YPaO4 [R-3m] by r2SCAN meta-GGA => average volume per atom 13.0 Å³ per atom
Ca3SbN [P6_3/mmc, hexagonal], without spin polarization by r2SCAN meta-GGA => calculated density 3.64 g/cm^3, crystal binding energy relative to isolated atoms 3.99 eV/atom
LaYCo [Immm, orthorhombic] by r2SCAN meta-GGA (remark: the magnetic order is undecided) => net magnetization 0.00 μB/atom
quadruple perovskite NaCu3Ru4O12 by r2SCAN meta-GGA => average volume per atom 10.1 Å³ per atom; vs measured: volume = 10.16 Å³/atom (diffraction)